Simulation summary

Sc3Te2Se2 in C2/m, (101) surface by r2SCAN => E_vac − EF 3.91 eV
Tl4As2S5 in Cm by r2SCAN+rVV10 => mean atomic volume 27.0 Å^3/atom
Al8BC5 in R-3m by r2SCAN with the coupling to phonons => electronic specific heat coefficient γ calculated with r2SCAN 11.67 mJ/(mol K²)
ordered Mg0.2Hg0.8Te in I-4m2 by HSE06 => mean free path above which phonons carry half of the heat at room temperature (Boltzmann transport, HSE06) 47.5 nm, fractional four-phonon scattering rate Γ4/Γ_tot of heat-carrying phonons at room temperature from the HSE06 Boltzmann transport equation (BTE) 37.4 %
BaLa2O4 in Cmce by HSE06 => total magnetic moment per atom 0.00 μB/atom
3R-LiTiS2 in R-3m by r2SCAN+rVV10 => intraband plasma frequency for a-axis polarisation 2.53 eV, ωp (E ∥ b) 2.53 eV, plasma frequency ωp along c 0.93 eV, largest principal plasma frequency 2.53 eV
Ba2GeTe2Se2 in P21/m by r2SCAN+rVV10 => mean atomic volume 33.9 Å^3/atom; vs experiment: volume 33.13 Å³/atom (diffraction)
LiAlTe2 in I-42d by a fit to the RPA's screening (on r2SCAN's bands) => inverse range of the dielectric screening 1.11 Å⁻¹
NaNdO2 in I41/amd, temperature: 300, carriers: electrons, doping: 19 by AMSET in r2SCAN with spin-orbit coupling => μe (AMSET, 300 K) 59 cm² V⁻¹ s⁻¹, AMSET thermopower at n = 10¹⁹ cm⁻³ and T = 300 K -147 μV/K, AMSET-calculated power factor (PF) at room temperature, maximised over electron concentration 3.1 μW/(cm K²)
Hf4C3N in R-3m by r2SCAN => volumetric mass density 12.91 g/cm3, E_hull (compound itself excluded from the hull) 9 meV atom⁻¹, cohesion energy 8.03 eV per atom, density of states at the Fermi level 0.14 per eV per atom
Ba2Bi2O5 in P21/c by Boltzmann equation in r2SCAN => ratio of coherence conductivity κc to total lattice thermal conductivity κL at room temperature (BTE with the r2SCAN functional) 31.84 %, κph anisotropy (most conductive over least conductive direction) at room temperature in r2SCAN 1.58, lattice thermal conductivity along the least conductive direction at room temperature (r2SCAN) 1.02 W/(m K), r2SCAN average phonon linewidth-to-frequency ratio at room temperature 6.4 %, Tr(κL)/3 at room temperature from DFT (r2SCAN) and the Boltzmann transport equation 1.30 W/(m K)
Fe3Ni13 in Im-3m by r2SCAN => K0 212 GPa
Ca5Ge2N6 in C2/c by HSE06 => calculated energy gap 3.19 eV
CdBe2Se3 in Cc by HSE06 => calculated minimum vertical gap between the valence and conduction bands 3.34 eV, volumetric mass density 5.00 g/cm3, E_hull (compound itself excluded from the hull) 52 meV atom⁻¹
Tb7MnBr12 in R-3, (11-20) surface by r2SCAN => specific surface energy 0.17 J/m²
Sr3InP3 in Pnma by derived from AMSET without the carriers' screening of phonons (r2SCAN's bands fitted to HSE06's, with spin-orbit coupling), and from the phonons' Boltzmann equation (r2SCAN+rVV10) => maximum p-type thermoelectric figure of merit at 600 K (κL scaled from 300 K) 0.143